MgZnO2 (space group Cmmm), neutral Mg vacancy, 32-atom cell
functional: r2SCAN
computed max. energy gap near E$_{F}$: 2.345 eV
computed energy separation between the highest filled and lowest empty states: 0.000 eV
experiment: Mg0.5Zn0.5O (alloy): band gap 4.5 eV (film)

Fe2PtPd (space group Pmmm), (110) surface, 8.7 Å film
functional: PBEsol
work function φ: 5.03 eV

La2 Sb1 (space group I4/mmm)
functional: PBEsol
density of states within about 0.2 eV of the Fermi energy: 1.362 states/eV per atom

Si3GeSn2 (space group P3m1), P substituting for Sn (next to 4 Si), 12.5% P
functional: PBE
density of states within about 0.4 eV of the Fermi energy: 0.176 states/eV per atom

Al2 Ga1 Li3 O6 (space group C2/m), (010) face, 12.8 Å thin film
functional: PBEsol
valence band maximum below the vacuum level: 6.02 eV

Cl6 Cs2 Re1 (space group Fm$\bar{3}$m), substitutional W impurity at the Re site (W$_{\mathrm{Re}}$), 1 of 4 replaced
functional: vdW-DF2
net μ$_{spin}$ per cell: 11 μB
maximum atom-resolved spin moment: 2.231 μB

Ag1 K1 O4 Y2 (space group C2/m), (010) face, 5.1 Å thin film
functional: PBE
computed bandgap energy: 1.21 eV

Hf3 S5 Se1 (space group P31m), 2D form, 2-layer
functional: PBE+D3(BJ)
valence band maximum below the vacuum level: 6.13 eV

Mo (space group Im$\bar{3}$m), (110) face, 8.9 Å thin film
functional: r2SCAN+rVV10
remark: doubtful: it includes the strain energy of another functional's geometry
surface energy σ: 3.37 J m-2
experiment: Mo (Im-3m): mean surface energy 1.96 J/m² (solid-vapor, at the melting point)

F2 H1 Li1 (space group R$\bar{3}$m)
functional: vdW-DF2
mean atomic volume: 9.0 Å³ per atom

Ge2 Ir1 Ni1 Ru2 (space group P$\bar{4}$m2), (001) face, 18.7 Å thin film
functional: PBE
mean nearest-neighbour (NN) spacing: 2.498 Å
slab thickness between the outermost nuclei: 16.32 Å
shortest interatomic distance d$_{min}$: 2.398 Å

CuPt-ordered In$_{0.5}$Al$_{0.5}$P (space group R3m), (11$\bar{2}$0) face, 4.0 Å thin film
functional: PBE
mean nearest-neighbour (NN) spacing: 2.365 Å
slab thickness between the outermost nuclei: 2.656 Å
shortest interatomic distance d$_{min}$: 2.307 Å

Hf2 In1 O7 Y1 (space group C2)
functional: AM05
remark: doubtful: the cell and its end members may not have kept one structure
alloy formation enthalpy from the C2/m parent compounds In$_{2}$Hf$_{2}$O$_{7}$ and Y$_{2}$Hf$_{2}$O$_{7}$: 2.682 meV atom⁻¹

ordered ZrSi$_{0.5}$Ge$_{0.5}$ (space group Pmn2$_{1}$), (100) face, 11.5 Å thin film
functional: LDA
remark: doubtful: it includes the strain energy of another functional's geometry
surface energy σ: 2.01 J m-2

In2O3 (space group C2/m)
functional: SevenNet-l3i5 (machine-learned potential)
E$_{form}$: -1.51 eV atom⁻¹
experiment: In2O3 (Ia-3): formation enthalpy -221.3 kcal/mol, or -1.919 eV/atom (298 K)

pyrite PdSe$_{2}$, (010) face, 9.5 Å thin film
functional: PBE
work function φ: 4.81 eV
experiment: PdSe2 (puckered pentagonal layered, Pbca): work function 4.88 eV (film, 20 layers, Kelvin probe force microscopy)

hexagonal diamond Si (space group P63/mmc), (10-10) surface, 13.3 Å film, hydrogen-capped
functional: BLYP
CBM depth below vacuum: 3.49 eV

α-Fe, (111) face, 4.8 Å thin film
functional: PBEsol
surface energy σ: 3.19 J m-2
experiment: Fe (bcc, Im-3m): mean surface energy 2.1 J/m²

Cu3Al (space group P4/mmm), neutral Al vacancy, 32-atom cell
functional: PBE
average outward displacement of the defect's nearest neighbors: -0.030 Å
max. displacement of host atoms: 0.037 Å

As1 Hg2 I1 (space group R3m), (11$\bar{2}$0) face, 6.8 Å thin film
functional: PBEsol
CBM depth below vacuum: 3.91 eV

ordered In$_{1.5}$Ga$_{0.5}$O$_{3}$ (space group R3), neutral In interstitial (In$_{\mathrm{i}}$), 40-atom simulation cell
functional: PBE
computed max. energy gap near E$_{F}$: 0.903 eV
computed energy separation between the highest filled and lowest empty states: 0.000 eV

cubic K$_{3}$Bi
functional: PBE
remark: doubtful: the gap is so narrow that the bands may be crossed or inverted
computed bandgap energy: 0.12 eV

Hf1 O6 Sn1 Sr2 (space group C2/m)
functional: PBEsol
remark: doubtful: it includes the strain energy of another functional's geometry
E$_{form}$: -2.88 eV atom⁻¹

Co1 Ni1 (space group R$\bar{3}$m), neutral Ni vacancy defect (Vac$_{\mathrm{Ni}}$), 32-atom simulation cell
functional: PBEsol
density of states within about 0.4 eV of the Fermi energy: 1.197 states/eV per atom
degree of spin polarisation around E$_{F}$: -68.49 %
net μ$_{spin}$ per cell: 36.64 μB
maximum atom-resolved spin moment: 1.762 μB